Computed values

Within PBEsol+D3(BJ), orthorhombic tridymite (silica) in C222_1 is found to have a calculated band-gap energy of 6.07 eV. In the lab, SiO2 (phase not stated) shows a band gap of 9.0 eV (indirect).
Within DFT-HSE06, a two-dimensional structure of BiSbSe2Te in R3m (2 layers) is found to have a calculated band-gap energy of 0.94 eV. In the lab, bulk BiSbSe2Te (tetradymite solid solution, R-3m) shows a band gap of 0.3 eV (77 K, scanning tunneling spectroscopy).
Within PW91, LaBiScAlO6 in I-4 is found to have a calculated band-gap energy of 2.36 eV.
ordered Sn0.5Ge0.5S in Pmc2_1 was studied in HSE06@PBE, where its calculated band-gap energy equals 1.30 eV.